compound, space group, system, theory, result, measured
palmierite-type Sr₃V₂O₈, -, -, DD-PBE0, computed minimum vertical band gap 6.259 eV, "band gap 3.45 eV (powder, 295 K, UV-visible diffuse reflectance)"
VAu₃, "Pm-3m, cubic", cell parameters taken from VRh₃, r2SCAN, magnetic moment per atom 0.9 Bohr magnetons per atom, -